{"formula": "YMgCI", "sg": "P-3m1, No. 164", "xc": "a calculation of effective masses (r2SCAN on HSE06+D3's structure, without spin-orbit coupling)", "effective hole mass mh* along the direction of smallest mass [m_e]": 0.45, "highest hole effective mass in any crystal direction [m_e]": 2.30, "hole DOS mass [m_e]": 1.40, "VB1–VB2 splitting at the VBM [eV]": 0.00, "smallest energy separation to the next band among states near the valence band maximum [eV]": 0.00}
{"formula": "Na5Co2Al3O10", "sg": "R-3m, No. 166", "xc": "the Bethe-Salpeter equation (on r2SCAN's bands)", "BSE binding energy of the lowest singlet exciton [eV]": 1.676, "energy offset ΔE of the lowest optically bright exciton from the lowest singlet state [meV]": 900, "energy spacing from the lowest singlet exciton (S1) to the first nondark one [meV]": 822, "total oscillator strength f_tot of the first bright exciton [per nm³]": 1.25, "f_osc (first bright exciton, optimal polarization) [per nm³]": 1.9, "exciton singlet–triplet splitting [meV]": 674.1}
{"formula": "LaCuP2", "sg": "P4/nmm, No. 129", "xc": "r2SCAN+rVV10", "E_f [eV atom⁻¹]": -1.0}
{"formula": "NbP5O15", "sg": "P1, No. 1", "xc": "r²SCAN", "static dielectric constant κ": 8}
{"formula": "Sc2Zr2MoTc7", "sg": "R3m, No. 160", "xc": "anisotropic Eliashberg theory in r2SCAN", "anisotropic Eliashberg Tc (r2SCAN) [K]": 14.2}
{"formula": "L12 Pt3Cd", "xc": "GGA-PBEsol", "phonon-limited temperature coefficient of resistivity α (300 K) [% per K]": 0.35}
{"formula": "Rb3Ag3P2", "sg": "R-3m, No. 166", "xc": "r²SCAN", "mass density [g cm⁻³]": 4.64, "decomposition energy ΔEd (compound minus competing phases) [meV per atom]": -51, "E_coh [eV atom⁻¹]": 2.60}
{"formula": "Ti2WCo9", "sg": "R3m, No. 160", "xc": "r²SCAN", "E_f [eV atom⁻¹]": -0.1}
{"formula": "half-Heusler LiZnAs", "xc": "HSE", "static dielectric constant κ": 16, "experiment": "static permittivity 10 (zincblende)"}
{"formula": "NbSe2I2", "sg": "C2/m, No. 12", "xc": "r2SCAN+rVV10", "remark": "without LO-TO splitting", "highest-frequency Γ mode without LO–TO splitting [cm⁻¹]": 339}
{"formula": "HgSO4", "sg": "Pmn2_1, No. 31", "xc": "r²SCAN", "calculated smallest valence-to-conduction band separation at the same k-point [eV]": 2.44}
{"formula": "KSrBi", "sg": "P6_3/mmc, No. 194", "xc": "r²SCAN", "E_f [eV atom⁻¹]": -0.9}
{"formula": "CaSi2", "sg": "Cmmm, No. 65", "xc": "r²SCAN", "average volume per atom [A^3/atom]": 21, "experiment": "CaSi2 (P-3m1): volume 22.25 Å³/atom (diffraction)"}
{"formula": "BaHgO3", "sg": "Pm-3m", "xc": "r²SCAN", "net spin moment [Bohr magnetons per atom]": 0.0}
{"formula": "TlCuHfSe3", "sg": "Cmcm", "xc": "r2SCAN+rVV10", "average volume per atom [A^3/atom]": 23}
{"formula": "Li2GeWO6", "sg": "R3, No. 146", "xc": "PBEsol, of the electrons alone, at long wavelengths", "optical refractive index": 2.304, "birefringence": 0.052}